DFT results

Calculations on Hf₂ZrSiO₈ in Cmmm with DFT-PBEsol yield a heat of formation of -3.27 eV per atom.
Calculations on ScSb₅O₁₂ in R3̄m with MACE-MPA-0 (machine-learned potential) (remark: without LO-TO splitting) yield a highest phonon wavenumber at q = 0 (without LO–TO splitting) of 776 cm⁻¹.
Calculations on rock-salt niobium carbide in Fm3̄m with DFT (LDA) yield a near-Fermi-level density of states (DOS, window half-width ≈ 0.2 eV) of 0.373 states/eV per atom and a ⟨vF⟩ of 8.000 10⁵ m/s.
In experiments on Ge (Fd-3m), the volume is 22.63 Å³/atom (298 K, diffraction). With GFN1-xTB (tight binding), we obtain for Ge (germanium) in Cmcm an average volume per atom of 26.0 Å³/atom.